PBE+D3(BJ) predicts that gallium(II) selenide (space group No. 216) has a density of states within about 0.2 eV of the Fermi level of 0.749 states/eV per atom, a mean Fermi velocity of 4.108 10⁵ m/s and an energy relative to the P63mc structure of 380.1 meV/atom. PBE predicts that Cs2PbCdCl6 (space group P4/mmm) (+1% biaxial strain in the (001) plane) has a mean electron mass of 0.38 m_e. MACE-MPA-0 (machine-learned potential) predicts that Sb4O5S5 (space group No. 2) has a volume of 22.8 Å³/atom. rev-vdW-DF2 predicts that GeBiSbTe4 (space group No. 160) (-0.5% isotropic strain within the (0001) plane) has a volume of 31.7 Å³/atom. PET-OMAD-S (machine-learned potential) predicts that TiNbN2 (space group C2/m) (-1.6% uniaxial strain along [100]) has an energy relative to the unstrained cell of 2.542 meV/atom and a uniaxial stress, positive in tension of -5.035 GPa. PBE gives Hf2Rh3Zn3 (space group P4mm) (+1% biaxial strain in the (001) plane) a lattice constant a of 4.017 Å, a lattice constant c of 7.973 Å, a density of 11.13 g/cm³, a mean distance to the nearest neighbour of 2.744 Å, a shortest distance from Rh to its first shell of neighbours of 2.674 Å and a longest distance from Rh to its first shell of neighbours of 2.842 Å. LDA predicts that SnWS3Se (space group No. 156) has a density of states at the Fermi level of 0.363 states/eV per atom. In experiments on unstrained TiO2 (anatase, I41/amd), the smallest direct gap is 3.98 eV (experiment quoted from earlier work). HSE06 predicts that anatase titania (space group No. 141) (ε_biax = -3% in the (110) plane, all other strains zero) has a calculated smallest direct gap of 3.978 eV. CHGNet 0.3.0 (machine-learned potential) gives CaGa2P2 (space group No. 194) (+2.4% isotropic strain within the (0001) plane) a lowest optical phonon at the zone centre (negative if imaginary) of 41.68 cm⁻¹. PBEsol gives Ti3PtSi4 (space group No. 6) a lattice constant a of 4.925 Å, a lattice constant b of 3.716 Å, a lattice constant c of 6.331 Å, a density of 6.466 g/cm³, a mean distance to the nearest neighbour of 2.463 Å and a β of the conventional cell of 91.64 °. LDA gives SrCu2O3 (space group No. 65) (at 3 gigapascals) a density of states within about 0.2 eV of the Fermi level of 0.296 states/eV per atom. MACE-MPA-0 (machine-learned potential) gives ScIn3O6 (space group P-3m1) an elastic constant C44 of 61.10 GPa, a Poisson's ratio (Hill average) of 0.347, a longitudinal speed of sound in a polycrystal of 6.021 km/s, a transverse speed of sound in a polycrystal of 2.911 km/s and an elastic Debye temperature of 407.2 K. PBE+D3(BJ) predicts that WMo3S8 (space group No. 187) (+1% isotropic strain within the (0001) plane) has an energy relative to the unstrained cell of 3.052 meV/atom and a mean in-plane stress, positive in tension of 2.771 GPa. r2SCAN predicts that KLaO2 (space group No. 166) (remark: without LO-TO splitting) has a top optical phonon of 420 cm-1. Experiment gives CaS (Fm-3m) a band gap of 4.4 eV. HSE06@PBE predicts that rock-salt CaS (space group Fm-3m) has a calculated band gap of 3.62 eV. Stillinger-Weber (force field) gives Cd2HgTe3 (space group No. 119) a shear modulus (Hill average) of 17.98 GPa, a Young's modulus (Hill average) of 47.28 GPa, an elastic constant C11 of 68.70 GPa, an elastic constant C12 of 25.61 GPa, an elastic constant C13 of 33.27 GPa and an elastic constant C33 of 60.92 GPa. PBEsol predicts that YAg2AlH8 (space group No. 82) has a volume of 9.8 Å³/atom. LDA gives Co10NiIr (space group No. 156) a calculated band gap of 0.00 eV. PBEsol gives VSiCSn (space group No. 156) an energy of formation of 0.73 eV/atom. r2SCAN predicts that Nb5P6 (space group No. 193) has an energy of formation of -0.76 eV/atom. PBE gives InAlAsSb (space group No. 160) (-0.5% uniaxial deformation along [0001]) (remark: without LO-TO splitting) a top optical phonon of 332 cm-1. LDA predicts that Co2PtNiSi4 (space group No. 6) (lattice fixed to that of Ir2PtNiSi4) has a calculated band gap of 0.00 eV. PBEsol predicts that CdHgSeTe (space group R3m) has a volume of 31.3 Å³/atom. PBE gives InAuO (space group No. 67) (at 9 gigapascals) a density of states within about 0.2 eV of the Fermi level of 0.120 states/eV per atom. PBE+U predicts that MnNiW2O8 (space group No. 12) has an energy of formation of -1.98 eV/atom. vdW-DF gives Sr2LaRuO6 (space group No. 148) (-3% isotropic strain within the (11-20) plane) a largest spin moment on one atom of 1.921 μB. LDA gives TiCo2Al (space group P4/mmm) (-0.8% uniaxial strain along [001]) a volume of 11.6 Å³/atom. Experimentally, unstrained LaBiFe2O6 (orthorhombic perovskite, Pnma) has a band gap of 2.17 eV (ceramic, UV-Vis-NIR diffuse reflectance). PBE predicts that LaBiFe2O6 (space group No. 146) (-3% isotropic strain within the (11-20) plane) has a calculated band gap of 0.61 eV. r2SCAN gives Ga2Al2As3Sb (space group Pm) an energy of formation of -0.45 eV/atom. SevenNet-0 (machine-learned potential) gives Pb2TeS (space group Imma) an energy of formation of -0.33 eV/atom. PET-MAD-S 1.6 (machine-learned potential) predicts that α-cesium chloride (+0.75% isotropic strain within the (111) plane) has an energy relative to the unstrained cell of 0.848 meV/atom and a mean in-plane stress, positive in tension of 0.331 GPa. In the lab, MgGeN2 (Pna21) shows a band gap of 4.28 eV (film, optical transmittance). HSE06 predicts that magnesium germanium nitride (space group No. 156) has a calculated band gap of 1.21 eV.